formula	space group	system	functional	average volume per atom [Å3/atom]	measured
ScTaIn2As2	F222, No. 22	+1.5% biaxial strain in the (001) plane	SevenNet-l3i5 (machine-learned potential)	20.0	-
PbSe (lead monoselenide)	Cmcm, No. 63	-	r²SCAN+rVV10	28.5	PbSe (Fm-3m): volume 28.67 Å³/atom (298 K, diffraction)